Computed values

At the r2SCAN meta-GGA level, LuCuGaO4 (No. 160) shows a volume per atom of 12 Å^3/atom.
At the r²SCAN+U level, Mn2(CO3)(SeO3) (No. 146) shows a volume per atom of 12 Å^3/atom.
According to r2SCAN meta-GGA, Ba3Ho4O9 (P-6) has a volume per atom of 17 Å^3/atom. Measurements on Ba3Ho4O9 (R3) find a volume of 16.86 Å³/atom (diffraction).
According to r2SCAN meta-GGA, BaCdAu2(CN)6 (C2/m) has a volume per atom of 21 Å^3/atom.
According to r²SCAN+rVV10, Pb2ThO4 (No. 129) has a volume per atom of 18 Å^3/atom.
According to GGA-PBEsol, LiZrNi2H6 (No. 123) has a volume per atom of 7 Å^3/atom.
At the r²SCAN+U level, Cu3FeF6 (No. 162) shows a volume per atom of 13 Å^3/atom.
According to r²SCAN+U, LMP (No. 7) has a volume per atom of 13 Å^3/atom. Experimentally, LiMnPO4 (Pnma) has a volume of 10.81 Å³/atom (diffraction).